Calculated properties

When AgZnAsO4 in Cmcm, No. 63 is calculated with DFT (r2SCAN) (remark: doubtful), the hole mass (harmonic mean over directions) is 3.177 m_e.
When YCsSe2 in R3m, No. 160 is calculated with N12, the hole mass (harmonic mean over directions) is 0.530 m_e.
We ran mBJ on MgBa2O3 in Immm, No. 71 (remark: doubtful) and found that its hole mass (harmonic mean over directions) is 1.652 m_e.
When CsC2N2Br in R-3m, No. 166 is calculated with DFT (r2SCAN) (remark: doubtful), the hole mass (harmonic mean over directions) is 3.939 m_e.
We ran DFT (r2SCAN) on ScBiF6 in R-3, No. 148 (remark: doubtful) and found that its hole mass (harmonic mean over directions) is 0.832 m_e.
When NaK2RbBr4 in P2/m, No. 10 is calculated with DFT (r2SCAN), the hole mass (harmonic mean over directions) is 1.357 m_e.
When CsRbLi2Te2 in P4mm is calculated with SG4, the hole mass (harmonic mean over directions) is 0.698 m_e, the shear modulus (Hill average) is 10.09 GPa, the Young's modulus (Hill average) is 25.27 GPa, the elastic constant C11 is 35.27 GPa and the elastic constant C12 is 7.82 GPa.
We ran DFT (PBEsol) on WCaSeO3 in P1, No. 1 (remark: doubtful) and found that its hole mass (harmonic mean over directions) is 0.909 m_e.
We ran DFT (PBEsol) on AlAgTe2 in R-3m, No. 166 (remark: doubtful: the gap is so narrow that the bands may be inverted) and found that its hole mass (harmonic mean over directions) is 0.381 m_e.
When Zn7HgS6Se2 in P3m1, No. 156 is calculated with DFT (PBEsol), the hole mass (harmonic mean over directions) is 0.441 m_e, the shear modulus (Hill average) is 29.38 GPa, the Young's modulus (Hill average) is 77.53 GPa, the elastic constant C11 is 110.8 GPa and the elastic constant C12 is 54.08 GPa.
When Mg3CdO4 in P-43m is calculated with vdW-DF3-opt1, the hole mass (harmonic mean over directions) is 1.471 m_e, the shear modulus (Hill average) is 37.26 GPa, the Young's modulus (Hill average) is 101.0 GPa, the elastic constant C11 is 139.1 GPa and the elastic constant C12 is 104.1 GPa.
We ran vdW-DF3-opt2 on Zn3Mg2Se3Te2 in R3m, No. 160 and found that its hole mass (harmonic mean over directions) is 0.298 m_e.
We ran DFT (PBEsol) on NaLuTe2 in P-3m1 and found that its hole mass (harmonic mean over directions) is 0.269 m_e, its shear modulus (Hill average) is 20.27 GPa, its Young's modulus (Hill average) is 50.44 GPa, its elastic constant C11 is 66.29 GPa and its elastic constant C12 is 23.46 GPa.
We ran hybrid DFT (HSE06) on Li3VS2Se2 in Cmm2 (remark: doubtful) and found that its hole mass (harmonic mean over directions) is 1.562 m_e.
We ran DFT (r2SCAN) on Be2TeO in Cm, No. 8 and found that its hole mass (harmonic mean over directions) is 0.615 m_e, its shear modulus (Hill average) is 29.82 GPa, its Young's modulus (Hill average) is 75.63 GPa, its highest zone-centre vibration of the computed cell is 1021 cm⁻¹, its Poisson's ratio (Hill average) is 0.268 and its longitudinal speed of sound in a polycrystal is 4.839 km/s.
We ran MS-B86bl on MgSrO2 in P4/mmm, No. 123 (remark: doubtful) and found that its hole mass (harmonic mean over directions) is 1.118 m_e.
We ran rVV10 on SnHf2S4Se2 in Cm, No. 8 and found that its hole mass (harmonic mean over directions) is 0.543 m_e, its shear modulus (Hill average) is 19.84 GPa, its Young's modulus (Hill average) is 50.13 GPa, its highest zone-centre vibration of the computed cell is 301.3 cm⁻¹, its energy of mixing from Sn3S4Se2 and Hf3S4Se2 in the Cm structure is 44.07 meV/atom and its Poisson's ratio (Hill average) is 0.263.
We ran DFT (r2SCAN) on AuAg3CsRbSb2 in Cm, No. 8 and found that its hole mass (harmonic mean over directions) is 0.354 m_e.
When K4SiGeP4 in I222, No. 23 is calculated with DFT (r2SCAN), the hole mass (harmonic mean over directions) is 1.057 m_e.
When Ag2AlBSe4 in I-4 is calculated with mTASK, the hole mass (harmonic mean over directions) is 0.838 m_e.
We ran DFT (PBEsol) on AgLi4Br5 in R3m, No. 160 and found that its hole mass (harmonic mean over directions) is 1.113 m_e, its shear modulus (Hill average) is 5.41 GPa, its Young's modulus (Hill average) is 14.99 GPa, its elastic constant C11 is 30.01 GPa and its elastic constant C12 is 17.84 GPa.
We ran N12 on Ga2CdS4 in P-42m, No. 111 (remark: doubtful) and found that its hole mass (harmonic mean over directions) is 1.005 m_e. In the lab, Ga2CdS4 (I-4) shows a hole mass of 0.59 m_e (single crystal, 10 K, analysis of measured exciton spectra).
When K2Cs2OCl2 in I4/mmm, No. 139 is calculated with DFT (PBEsol) (remark: doubtful), the hole mass (harmonic mean over directions) is 1.569 m_e.
When AlB2PAs2 in Imm2, No. 44 is calculated with AK13, the hole mass (harmonic mean over directions) is 0.293 m_e.
When B5PAs3Sb in R3m, No. 160 is calculated with DFT (PBEsol), the hole mass (harmonic mean over directions) is 0.291 m_e, the shear modulus (Hill average) is 120.3 GPa, the Young's modulus (Hill average) is 278.4 GPa, the elastic constant C11 is 305.4 GPa and the elastic constant C12 is 54.97 GPa.
We ran DFT (PBEsol) on ZnAg2SiTe4 in I-4, No. 82 and found that its hole mass (harmonic mean over directions) is 0.156 m_e.
We ran hybrid DFT (HSE06) on PtSr2Se in P4/mmm, No. 123 (remark: doubtful) and found that its hole mass (harmonic mean over directions) is 0.329 m_e.
We ran DFT (PBEsol) on Sr3BaCl4Br4 in I4mm, No. 107 (remark: doubtful) and found that its hole mass (harmonic mean over directions) is 0.932 m_e.
We ran mTASK on SrNaTeI in R3m, No. 160 and found that its hole mass (harmonic mean over directions) is 1.103 m_e.
When PbSn3S8 in R-3, No. 148 is calculated with rev-vdW-DF2 (remark: doubtful: the gap is so narrow that the bands may be inverted), the hole mass (harmonic mean over directions) is 0.199 m_e.
We ran DFT (PBEsol) on LiKS in P4/nmm, No. 129 (fixed RbLiS cell) (remark: doubtful) and found that its hole mass (harmonic mean over directions) is 1.177 m_e.
When KBrF2 in P63/mmc is calculated with DFT (LDA), the hole mass (harmonic mean over directions) is 1.720 m_e, the elastic constant C11 is 32.51 GPa, the elastic constant C12 is 19.85 GPa, the elastic constant C13 is 23.62 GPa and the elastic constant C33 is 39.66 GPa.